DFT results

1. beta-PtO2 [Pnnm], neutral Pt vacancy, 24-atom cell: HSEsol (remark: doubtful: the moment doesn't fit the electron count, so bands are partly filled on this k-mesh) computed largest spacing between adjacent energy levels near the Fermi level 0.323 eV, computed occupied-unoccupied gap 0.000 eV, net spin magnetisation per cell 3.246 Bohr magnetons, max. atomic spin moment m_s 0.533 Bohr magnetons [measured: PtO2 (P-3m1): band gap = 1.3 eV (film, optical)]
2. Nb4CoAs [P4/mcc]: DFT-PBEsol atomic volume 15.9 Å3/atom
3. cubic Mo4NbTa3 [Im-3m]: DFT-HSE06 bulk modulus B_0 244 GPa
4. monoclinic Cd2Mg2STe3 [Cm]: DFT-r2SCAN atomic volume 31.6 Å3/atom
5. monoclinic Sc2Ge2O7 [P21/c]: DFT-PBEsol direction-averaged hole mass m_h (harmonic mean) 1.439 m_e
6. Rb2MgMnF6 [Fm-3m], neutral Li interstitial, 40-atom cell: DFT-PBEsol net spin magnetisation per cell 19.07 Bohr magnetons, max. atomic spin moment m_s 4.153 Bohr magnetons
7. tetragonal YSi2, Ag on the Si site, 12.5% Ag: DFT-r2SCAN lattice parameter a 4.091 angstrom, cell length c 13.97 angstrom, average bond length at the dopant site (3 nearest neighbors) 2.378 angstrom, atomic volume change ΔΩ/Ω_0 1.529 %
8. orthorhombic Zn3Ca2 [Immm], Al on the Zn site (site 1 of 2), 8.33% Al: DFT-r2SCAN lattice parameter a 4.449 angstrom, b-axis lattice constant 5.341 angstrom, cell length c 9.477 angstrom, average bond length at the dopant site (4 nearest neighbors) 2.626 angstrom, atomic volume change ΔΩ/Ω_0 0.497 %
9. rock-salt TiC [Fm-3m], Na substituting for Ti, 1 in 16: MVS D(E) averaged from about 0.4 eV below to about 0.4 eV above E_F 0.240 states/eV per atom
10. tetragonal Ru3Ta5 [P4/mmm], Nb on the Ta site (site 3 of 3), 1 in 20: DFT-r2SCAN energy of substitution 0.11 eV
11. orthorhombic Au8Sc5Hf [Cmmm]: DFT-HSE06 (remark: doubtful: the average over energy may be far from the value at the Fermi level itself, and can even change the other way) D(E) averaged from about 0.4 eV below to about 0.4 eV above E_F 0.524 states/eV per atom
12. Pt3NiAl5 [P3m1], (11-20) surface, 8.3 Å film: DFT-r2SCAN mean NN distance 2.450 angstrom, slab thickness between the outermost nuclei 6.563 angstrom, smallest interatomic separation 2.397 angstrom